Simulation summary

formula & symmetry & system & theory & result & lab value \\
\hline
stannite ZnCu$_{2}$GeSe$_{4}$ & - & at 6 GPa & PBE & cell length a 5.504 angstrom; unit-cell edge length c 11.01 angstrom; density 5.786 g/cc; average distance from each atom to its closest neighbor 2.367 angstrom; min. Zn–1NN distance 2.438 angstrom; first-shell Zn bond distance (max.) 2.438 angstrom & ZnCu2GeSe4 (stannite, I-42m) at ambient pressure: a = 5.61, c = 11.047 Å (300 K), density 5.48 g/cm³ (pycnometry) \\
Ge$_{7}$Si$_{5}$ & Cm & - & GLLB-SC & computed lowest direct bandgap 1.089 eV & - \\
ordered Mg$_{0.5}$Zn$_{0.5}$Al$_{2}$O$_{4}$ & F$\bar{4}$3m & - & SevenNet-0+D3(BJ) (machine-learned potential) & speed of sound (longitudinal, polycrystalline) 8.740 km/s; transverse sound velocity v$_{t}$ of the polycrystalline aggregate 4.721 km/s; elastic Debye temperature θ$_{D}$ 739.5 K & - \\
FeAs & P6$_{3}$/mmc & - & PBEsol & density 8.048 g/cc; average distance from each atom to its closest neighbor 2.399 angstrom; cell length a 3.586 angstrom; unit-cell edge length c 4.846 angstrom; mean distance d$_{avg}$ of the 8 nearest atoms from the Fe site 2.405 angstrom & FeAs (phase not stated): density 7.85 g/cm³ (298 K, orthorhombic crystals) \\
L12-ordered PdFe$_{3}$ & - & - & vdW-DF-cx & computed band-gap energy 0.00 eV & - \\
ordered ZnS$_{0.5}$Se$_{0.5}$ & P3m1 & -1% uniaxial strain along [11-20] & Stillinger-Weber (force field) & cell volume per atom 21.3 Å^3/atom & - \\
CuInF4 & Cmmm & - & PBE & cell volume per atom 14.7 Å^3/atom & - \\
Sb$_{2}$S$_{3}$ & R$\bar{3}$m & - & PET-OMAD-S+D3(BJ) (machine-learned potential) & cell volume per atom 22.3 Å^3/atom & Sb2S3 (Pnma): volume 24.38 Å³/atom (293 K, diffraction) \\